DFT results

r2SCAN meta-GGA gives stannite-type HgCu2GeS4 ((110) in-plane biaxial strain of -1%) a perpendicular strain ε⊥ along the (110) normal of 0.817 %.
DFT (PBEsol) gives AlInAg2S2Se2 [#5] an ω_max(Γ) of the simulation cell of 414.6 cm⁻¹.
SevenNet-0+D3(BJ) (machine-learned potential) predicts that Pb2GeSiO8 [C2/m] has a G_VRH of 66.66 GPa, a polycrystalline Young's modulus (Hill) of 178.9 GPa, an isotropic Poisson ratio (VRH) of 0.342, a longitudinal sound speed in the polycrystalline material of 5.944 km s⁻¹, an isotropic aggregate VS of 2.915 km s⁻¹ and a θD from the mean sound velocity of 433.8 K.
r²SCAN+SOC predicts that ordered Mg0.5Hg0.5Te [#122] (under 2 GPa) has a calculated smallest valence-to-conduction band gap at the same k-point of 1.178 eV.
DFT (PBEsol) predicts that the V-Fe compound V3Fe5 [#155] (remark: doubtful) has a lowest ω_opt(Γ) (< 0 if imaginary) of 156.9 cm⁻¹.
PET-OMAD-S (machine-learned potential) predicts that the Ca-Mg-Bi compound CaMg2Bi2 [#164] ((0001) in-plane biaxial strain of +0.75%) has a directionally averaged lattice thermal conductivity κL at 300 K of 3.451 W m-1 K-1, a lattice contribution to the thermal conductivity normal to the c axis at 300 K of 3.473 W m-1 K-1, a c-axis phonon thermal conductivity κph at T = 300 K of 3.406 W m-1 K-1 and an average lattice thermal conductivity of the isotopically pure crystal at 300 K of 3.465 W m-1 K-1. Experiment gives unstrained CaMg2Bi2 (P-3m1) a thermal conductivity of 2.91 W/(m K) (polycrystal, 295 K, less the electrons' part, measured total less Wiedemann-Franz electronic part). Experiment gives unstrained CaMg2Bi2 (P-3m1) a thermal conductivity of 2.9 W/(m K) (polycrystal, 302 K, less the electrons' part).
r2SCAN meta-GGA predicts that the Ba-Sc-Au compound BaScAu2 [#123] has a volume of 24.5 Å³/atom.
ωB97X predicts that PbSeS [#46] has a volume of 26.7 Å³/atom.
r2SCAN meta-GGA predicts that the lanthanum iron germanide La3FeGe [#99] has a volume of 27.4 Å³/atom.
DFT (PBEsol) predicts that the rubidium vanadium selenide Rb3VSe4 [#217] has a lowest ω_opt(Γ) (< 0 if imaginary) of 39.93 cm⁻¹ and a birefringence Δn (ne − no) of 0.000.
SevenNet-l3i5 (machine-learned potential) gives In5As3SO2 [#25] a bulk modulus B0 of 35 GPa.
HSE06 hybrid DFT predicts that the beryllium zinc cadmium selenide Be2ZnCdSe4 [#6] has a calculated smallest valence-to-conduction band gap at the same k-point of 2.836 eV.
MACE-MPA-0 (machine-learned potential) gives the cesium rubidium sodium antimonide CsRb2Na3Sb2 [#166] a stiffness matrix element C44 of 7.44 GPa, an isotropic Poisson ratio (VRH) of 0.299, a longitudinal sound speed in the polycrystalline material of 2.558 km s⁻¹, an isotropic aggregate VS of 1.368 km s⁻¹ and a θD from the mean sound velocity of 128.1 K.
r2SCAN meta-GGA predicts that the vanadium germanide VGe [#198] has a density of states within about 0.2 eV of the Fermi energy of 0.489 states/eV per atom.
DFT (PBEsol) predicts that MgCdZn2Te2S2 [Cm] (remark: doubtful) has an εs of 10.3.
HSE06 hybrid DFT predicts that the Re-Ir compound ReIr3 [#194] has a calculated VBM–CBM gap of 0.00 eV.
PBEsol+DMFT predicts that MoRe2S4Se2 [#187] has a largest persistent d-electron local moment in the paramagnet of 0.057 Bohr magnetons, a largest equal-time local magnetic moment of any d shell of 1.768 Bohr magnetons and a ratio of the quasiparticle effective mass to the band mass of 1.004.
PBEsol+DMFT predicts that the Pd-Ga compound Pd7Ga [#225] has a largest persistent d-electron local moment in the paramagnet of 0.088 Bohr magnetons, a largest equal-time local magnetic moment of any d shell of 0.721 Bohr magnetons and a ratio of the quasiparticle effective mass to the band mass of 1.182.
DFT-LDA gives Mo2NiGa [F-43m] a lowest ω_opt(Γ) (< 0 if imaginary) of 142.4 cm⁻¹.
HSE06 hybrid DFT predicts that Al5N3PAs [#44] has a calculated smallest valence-to-conduction band gap at the same k-point of 0.962 eV.
DFT-LDA predicts that Ba4SiGeO8 [#31] has a calculated VBM–CBM gap of 4.29 eV.
SCAN+rVV10 predicts that V5WN6 [P-62m] (remark: doubtful: it includes the strain energy of another functional's geometry) has a formation energy per atom of -1.30 eV/atom.
r2SCAN meta-GGA gives Sc3As2S [Immm] (at 10 GPa) a distance from scandium to the furthest atom in its first coordination sphere of 2.628 angstrom and a relative change in volume ΔV/V0 of -8.421 %.
r²SCAN+D3(BJ)-ATM gives Li2CaI4 [C2/m] a formation energy per atom of -1.78 eV/atom.